DFT results

Compound & Symmetry & System & experiment & Functional & Remark & Result \\
\hline
AlGaP2 & F-43m & - & - & PBE & - & volume per atom 20.9 Å³ per atom \\
Cd1 O2 Zn1 & Pmn2$_{1}$ & Pm-type order, 50% pairs of dissimilar atoms & - & r²SCAN & doubtful: it includes the strain energy of another functional's geometry & energy per atom referenced to the P3m1 atomic arrangement -35.20 meV/atom \\
As1 Cl1 V1 & - & 2D form & - & LDA & - & total magnetic moment per atom 0.27 μB per atom \\
α-vanadium pentoxide & - & -3.6% (001) biaxial strain, out-of-plane dimension fixed & - & PBEsol & - & energy relative to the unstrained structure 37.77 meV/atom; mean in-plane stress (negative in compression) -13.51 GPa \\
Ag3CuIn2Sn2 & Pm & +2.4% biaxial strain in the (100) plane & - & PBE & - & maximum distance from Sn to its first-shell neighbors 3.782 Å; lattice strain Δd/d$_{0}$ of the (100) planes -2.823 % \\
lutetium niobate & P$\bar{4}$m2 & at 10 GPa & - & PBEsol & doubtful & calculated direct gap E$_{g}$,dir 2.177 eV \\
Co1 Ir3 Mg1 O8 & P6$_{3}$mc & - & - & PBE+U & - & total magnetic moment per atom 0.17 μB per atom \\
Mn2 S1 Se1 & P4mm & +1.5% equibiaxial strain in (001) & - & r²SCAN & - & maximum local spin moment 3.884 Bohr magnetons \\
Pb2 Zn1 & I4/mcm & - & - & PBE & - & density of states within about 0.2 eV of the Fermi energy 0.427 states/eV per atom \\
Mo2 S1 Se3 & P$\bar{6}$m2 & - & - & LDA & - & calculated band gap 0.43 eV \\
Ga1 In3 & Cmmm & at 2 GPa & - & PET-OMat-S (machine-learned potential) & doubtful: it relaxed to a cell whose proportions differ from the given one's by over 8% & volume per atom 24.2 Å³ per atom \\
C & Fd-3m & -0.5% uniaxial strain along [110] & unstrained C (Fd-3m): volume = 5.67 Å³/atom (diffraction) & GFN1-xTB (tight binding) & - & volume per atom 5.5 Å³ per atom \\
Co1 Ni2 Ru1 Si8 & P4mm & -4.5% (100) biaxial strain, out-of-plane dimension fixed & - & LDA & - & density of states within about 0.4 eV of the Fermi energy 0.257 states/eV per atom \\
Al1 Fe1 La2 O6 & P4/mmm & at 5 GPa & - & vdW-DF-cx & doubtful & maximum local spin moment 2.194 Bohr magnetons \\
zinc blende SnGe & - & - & - & SevenNet-l3i5 (machine-learned potential) & - & volume per atom 28.9 Å³ per atom \\
BaSrMn2O6 & P63/mmc & +3% biaxial strain in the (0001) plane & - & HSEsol & not the ground state & calculated band gap 2.26 eV \\
Co1 Mo1 O8 Sr4 & Cmmm & - & - & PBE+U & - & a-axis length 5.605 Å; unit-cell parameter b 12.77 Å; unit cell dimension c 5.603 Å \\
tantalum dioxyfluoride & P4$_{2}$/mmc & -2.4% equibiaxial strain in (100) & - & PBEsol & - & energy relative to the unstrained structure 35.09 meV/atom; mean in-plane stress (negative in compression) -16.05 GPa \\
AgAl3 & P4/mmm & on the lattice of CoAl3 & - & PBE & - & lowest optical phonon frequency at Γ (imaginary shown as negative) 116.0 cm⁻¹ \\
GaAl2N3 & Cmc21 & - & - & PBEsol & - & maximum distance from Ga to its first-shell neighbors 1.958 Å \\
Fe1 Ni2 O4 & Fd$\bar{3}$m & +1% equibiaxial strain in (001) & - & WC & doubtful & density of states within about 0.4 eV of the Fermi energy 0.765 states/eV per atom; energy relative to the unstrained structure 0.552 meV/atom; mean in-plane stress (negative in compression) 1.086 GPa \\
titanium orthosilicate & P2$_{1}$/c & at the lattice parameters of GeSiO$_{4}$ & - & r²SCAN & - & calculated band gap 1.99 eV \\
Ga1 In3 Te4 & I422 & - & - & vdW-DF & - & volume per atom 36.6 Å³ per atom \\
Mg3 O8 Zn5 & P3m1 & +1% equibiaxial strain in (11$\bar{2}$0) & - & PBEsol & - & a-axis length 3.272 Å; unit cell dimension c 20.88 Å; density 4.574 g/cm^3; average nearest-neighbor distance ⟨d$_{NN}$⟩ 1.978 Å; shortest Zn–X distance (X in the first shell) 1.980 Å; maximum distance from Zn to its first-shell neighbors 1.995 Å \\